{"compound": "RuPtAgGa", "space_group": "No. 216", "method": "PET-OMAD-S (machine-learned potential)", "longitudinal wave speed cL in a polycrystal [km/s]": 4.402, "S-wave velocity of the polycrystalline material [km/s]": 1.872, "θD^el [K]": 257.6}
{"compound": "Ni₃OsAl₄", "space_group": "No. 229", "method": "PBEsol", "longitudinal wave speed cL in a polycrystal [km/s]": 6.189, "S-wave velocity of the polycrystalline material [km/s]": 3.270, "θD^el [K]": 471.9}
{"compound": "Sc₃BSn", "space_group": "No. 221", "method": "PET-OMAD-S (machine-learned potential)", "longitudinal wave speed cL in a polycrystal [km/s]": 6.238, "S-wave velocity of the polycrystalline material [km/s]": 3.898, "θD^el [K]": 475.1}
{"compound": "Ir₃Pt", "space_group": "No. 221", "method": "PBEsol", "longitudinal wave speed cL in a polycrystal [km/s]": 5.242, "S-wave velocity of the polycrystalline material [km/s]": 2.917, "θD^el [K]": 398.8}
{"compound": "C15 Laves phase BaPd2", "space_group": "Fd-3m", "method": "PET-OMAD-S (machine-learned potential)", "longitudinal wave speed cL in a polycrystal [km/s]": 3.579, "S-wave velocity of the polycrystalline material [km/s]": 1.764, "θD^el [K]": 214.7}
{"compound": "Si-II", "method": "PBEsol", "longitudinal wave speed cL in a polycrystal [km/s]": 7.692, "S-wave velocity of the polycrystalline material [km/s]": 4.048, "θD^el [K]": 546.0, "experimental value": "Si (Fd-3m): longitudinal speed of sound = 9.2 km/s, transverse speed of sound = 5.84 km/s; Si (phase not stated): Debye temperature = 658 K (1 to 100 K, calorimetric)"}
{"compound": "RuOsSi₂", "space_group": "No. 123", "method": "PBEsol", "longitudinal wave speed cL in a polycrystal [km/s]": 6.378, "S-wave velocity of the polycrystalline material [km/s]": 3.345, "θD^el [K]": 479.7}
{"compound": "half-Heusler TiNiSn", "method": "PET-OMAD-S (machine-learned potential)", "longitudinal wave speed cL in a polycrystal [km/s]": 5.410, "S-wave velocity of the polycrystalline material [km/s]": 3.044, "θD^el [K]": 393.3, "experimental value": "Debye temperature = 417 K (calorimetric, low-temperature specific heat)"}
{"compound": "fluorite-type LuH2", "space_group": "Fm-3m", "method": "PET-OMat-S (machine-learned potential)", "longitudinal wave speed cL in a polycrystal [km/s]": 4.225, "S-wave velocity of the polycrystalline material [km/s]": 2.504, "θD^el [K]": 376.9, "experimental value": "Debye temperature = 361 K"}
{"compound": "LuTl₃", "space_group": "No. 221", "method": "PBEsol", "longitudinal wave speed cL in a polycrystal [km/s]": 2.455, "S-wave velocity of the polycrystalline material [km/s]": 1.133, "θD^el [K]": 129.9}
{"compound": "B2PN", "space_group": "Cm", "method": "PET-OMAD-S (machine-learned potential)", "longitudinal wave speed cL in a polycrystal [km/s]": 12.00, "S-wave velocity of the polycrystalline material [km/s]": 7.470, "θD^el [K]": 1194}
{"compound": "Na₃YLu₂S₆", "space_group": "No. 12", "method": "PBEsol", "longitudinal wave speed cL in a polycrystal [km/s]": 4.597, "S-wave velocity of the polycrystalline material [km/s]": 2.728, "θD^el [K]": 323.6}
{"compound": "fcc Pb", "method": "PET-OMAD-S (machine-learned potential)", "longitudinal wave speed cL in a polycrystal [km/s]": 2.083, "S-wave velocity of the polycrystalline material [km/s]": 0.840, "θD^el [K]": 91.08, "experimental value": "longitudinal speed of sound = 1960 m/s, or 1.96 km/s (bulk material), transverse speed of sound = 0.7 km/s (isotropic), Debye temperature = 105 K (fcc)"}
{"compound": "luzonite-type In₀.₂₅Ga₀.₇₅P", "method": "PET-OMAD-S (machine-learned potential)", "longitudinal wave speed cL in a polycrystal [km/s]": 5.396, "S-wave velocity of the polycrystalline material [km/s]": 2.990, "θD^el [K]": 357.3}
{"compound": "CsRb3I4", "space_group": "Pm-3m", "method": "PBEsol", "longitudinal wave speed cL in a polycrystal [km/s]": 2.175, "S-wave velocity of the polycrystalline material [km/s]": 1.164, "θD^el [K]": 104.5}
{"compound": "BaPbMo2O8", "space_group": "I-4", "method": "PBEsol", "longitudinal wave speed cL in a polycrystal [km/s]": 4.097, "S-wave velocity of the polycrystalline material [km/s]": 1.962, "θD^el [K]": 263.4}
{"compound": "Y4CdHg3", "space_group": "Im-3m", "method": "PBEsol", "longitudinal wave speed cL in a polycrystal [km/s]": 3.469, "S-wave velocity of the polycrystalline material [km/s]": 1.748, "θD^el [K]": 200.3}
{"compound": "rock-salt NbC", "space_group": "Fm-3m", "system": "at 7.5 GPa", "method": "PET-OMAD-S (machine-learned potential)", "longitudinal wave speed cL in a polycrystal [km/s]": 7.874, "S-wave velocity of the polycrystalline material [km/s]": 4.275, "θD^el [K]": 643.7, "experimental value": "NbC (Fm-3m) at ambient pressure: Debye temperature = 761 K (calorimetric, per gram-atom of alloy, low-temperature heat capacity)"}
{"compound": "C15 NaPt₂", "space_group": "No. 227", "method": "PET-OMAD-S (machine-learned potential)", "longitudinal wave speed cL in a polycrystal [km/s]": 4.247, "S-wave velocity of the polycrystalline material [km/s]": 2.379, "θD^el [K]": 304.1}
{"compound": "zinc-blende CdSe", "space_group": "F-43m", "system": "-1.6% biaxial strain in the (001) plane", "method": "PBEsol", "longitudinal wave speed cL in a polycrystal [km/s]": 3.616, "S-wave velocity of the polycrystalline material [km/s]": 1.622, "θD^el [K]": 179.5, "experimental value": "unstrained CdSe (P63mc): longitudinal speed of sound = 3.86 km/s (single crystal, 300 K, piezoelectrically active mode), transverse speed of sound = 1.54 km/s (300 K), Debye temperature = 181 K"}
{"compound": "Ti₂NbB₆", "space_group": "No. 166", "method": "PBEsol", "longitudinal wave speed cL in a polycrystal [km/s]": 10.67, "S-wave velocity of the polycrystalline material [km/s]": 6.845, "θD^el [K]": 1091}
{"compound": "Al₂BP₃", "space_group": "No. 44", "method": "PET-OMAD-S (machine-learned potential)", "longitudinal wave speed cL in a polycrystal [km/s]": 8.309, "S-wave velocity of the polycrystalline material [km/s]": 4.724, "θD^el [K]": 606.4}
{"compound": "Mg₂ZnO₃", "space_group": "No. 139", "system": "biaxially strained by +0.75% in the (001) plane", "method": "PBEsol", "longitudinal wave speed cL in a polycrystal [km/s]": 7.956, "S-wave velocity of the polycrystalline material [km/s]": 4.655, "θD^el [K]": 723.8}
{"compound": "Be₅Pt", "space_group": "No. 216", "method": "PET-OMAD-S (machine-learned potential)", "longitudinal wave speed cL in a polycrystal [km/s]": 6.856, "S-wave velocity of the polycrystalline material [km/s]": 4.342, "θD^el [K]": 690.1}